crystal; space group; case; theory; remark; result; experiment
hexagonal Si2Ta; -; under 10 GPa pressure; r2SCAN; -; "unit-cell edge length a 4.698 Å; unit-cell parameter c 6.476 Å; crystallographic density Dx 9.544 g/cm³; nearest-neighbor distance averaged over all atoms 2.532 Å; average distance from the Si site to its 10 nearest neighbors 2.644 Å"; "Si2Ta (CrSi2 type, P6222) at ambient pressure: a = 4.773, c = 6.552 Å; Si2Ta (P6222) at ambient pressure: density = 9.14 g/cm³ (given as specific gravity)"
Ba2MgIn3; Cm; at 2 GPa; r2SCAN; -; "unit-cell edge length a 12.04 Å; lattice parameter b 5.155 Å; unit-cell parameter c 8.504 Å; crystallographic density Dx 5.700 g/cm³; nearest-neighbor distance averaged over all atoms 3.157 Å; shortest Ba–neighbor distance in the first coordination shell 3.518 Å"; -
AuNi; P4/nmm, No. 129; under 6 GPa pressure; r2SCAN; -; "unit-cell edge length a 2.841 Å; unit-cell parameter c 6.750 Å; crystallographic density Dx 15.59 g/cm³; nearest-neighbor distance averaged over all atoms 2.497 Å; shortest Ni–neighbor distance in the first coordination shell 2.364 Å; maximum first-shell Ni–neighbour separation r_max 2.945 Å"; -
tetragonal MnN; -; ε_[110] = +3%, uniaxial; r2SCAN; -; "unit-cell edge length a 3.005 Å; unit-cell parameter c 4.125 Å; crystallographic density Dx 6.152 g/cm³; nearest-neighbor distance averaged over all atoms 2.063 Å; shortest N–neighbor distance in the first coordination shell 2.063 Å; maximum first-shell N–neighbour separation r_max 2.168 Å"; unstrained MnN (I4/mmm): a = 2.994, c = 4.175 Å (synchrotron powder X-ray diffraction)
Ir2RhTa3Zr6; Cmmm, No. 65; -; PBEsol; -; "unit-cell edge length a 4.649 Å; lattice parameter b 13.95 Å; unit-cell parameter c 6.820 Å; crystallographic density Dx 11.84 g/cm³; nearest-neighbor distance averaged over all atoms 2.852 Å; shortest Ta–neighbor distance in the first coordination shell 2.936 Å"; -
Al2Y; P6/mmm, No. 191; -; PBEsol; -; "unit-cell edge length a 4.518 Å; unit-cell parameter c 3.477 Å; crystallographic density Dx 3.860 g/cm³; nearest-neighbor distance averaged over all atoms 2.784 Å"; Al2Y (Fd-3m): density = 3.933 g/cm³ (X-ray density)
TlPF6; R-3m; +1.6% biaxial strain in the (0001) plane; r2SCAN; doubtful: two programs disagree under PBEsol; "unit-cell edge length a 7.542 Å; shortest Tl–neighbor distance in the first coordination shell 3.038 Å; maximum first-shell Tl–neighbour separation r_max 3.049 Å"; -
CuP3Si2; Imm2, No. 44; under 9 GPa pressure; r2SCAN; -; "unit-cell edge length a 3.597 Å; lattice parameter b 10.77 Å; unit-cell parameter c 5.128 Å; crystallographic density Dx 3.554 g/cm³; nearest-neighbor distance averaged over all atoms 2.184 Å; shortest Cu–neighbor distance in the first coordination shell 2.199 Å"; -
LuNbO4; I4_1/amd, No. 141; under 6 GPa pressure; r2SCAN; -; "unit-cell edge length a 7.043 Å; unit-cell parameter c 6.532 Å; crystallographic density Dx 6.803 g/cm³; nearest-neighbor distance averaged over all atoms 1.890 Å; average distance from the Nb site to its 4 nearest neighbors 1.830 Å"; -
As2O3; R3m, No. 160; -; HSE06+D3; -; "unit-cell edge length a 5.298 Å; unit-cell parameter c 11.39 Å; crystallographic density Dx 3.560 g/cm³; nearest-neighbor distance averaged over all atoms 1.795 Å"; As2O3 (arsenolite, Fd-3m): density = 3.865 g/cm³ (X-ray density)
Ba4H4At3Cl; I4mm; -; r2SCAN; -; "unit-cell edge length a 6.614 Å; unit-cell parameter c 16.44 Å; crystallographic density Dx 5.628 g/cm³; nearest-neighbor distance averaged over all atoms 2.959 Å"; -
Cu2Se3SnTeZn; Cm, No. 8; (001)-plane biaxial strain: +1.2%; r2SCAN; -; "unit-cell edge length a 8.331 Å; lattice parameter b 8.268 Å; unit-cell parameter c 7.071 Å; crystallographic density Dx 5.689 g/cm³; nearest-neighbor distance averaged over all atoms 2.469 Å; shortest Zn–neighbor distance in the first coordination shell 2.485 Å"; -